Cu8GaSi2 (Immm) by r²SCAN -> computed band gap 0.00 eV
AgTeSe4 (P2/c) by HSE -> computed band gap 0.00 eV
LaTi2B2 (Fmmm) by PBEsol+DMFT -> computed band gap 0.00 eV
HfNb6Mo2 (C2/m) by GGA-PBEsol -> computed band gap 0.00 eV
ordered Rb0.5Li0.5Br(100) surface (Immm), 4.3 Å film by r2SCAN+D3(BJ) -> computed band gap 5.12 eV
Pb2CdSeTe2(010) surface (Imm2), 12.4 Å film by MS-PBEl -> computed band gap 0.30 eV
Co3Ag2Cu2(100) surface (I4mm), 6.6 Å film by BLYP -> computed band gap 0.00 eV
MnCoO4 (C2/m), ultrathin sheet, 1 layer by rVV10 -> computed band gap 0.00 eV
Zn5Se2Te3 (Imm2), (100) surface, 4.2 Å film by HSE -> computed band gap 3.31 eV
Cs2I3BrF2 (I4mm) by HISS -> computed band gap 3.13 eV
copper germanium sulfide(110) surface (Cmc21), 11.1 Å film by HISS -> computed band gap 2.46 eV [lab value: bulk Cu2GeS3 (Cc): band gap = 1.65 eV (powder, 295 K, quantum-efficiency edge)]
CdInGaSe2Te2 (C2) by HSE -> computed band gap 1.78 eV
LaPd4Sn2(100) surface (P42/mnm), 4.0 Å film by r²SCAN -> computed band gap 0.00 eV
V5Mo(010) surface (C2/m), 8.5 Å film by HISS -> computed band gap 0.00 eV
Y4CSn2(100) surface (I4/mmm), 4.7 Å film by GGA-PBEsol (remark: doubtful: the gap is so narrow that the bands may be crossed or inverted) -> computed band gap 0.04 eV
Cs2BaCd2O4(010) surface (C2/m), 7.9 Å film by DFT-LDA -> computed band gap 1.67 eV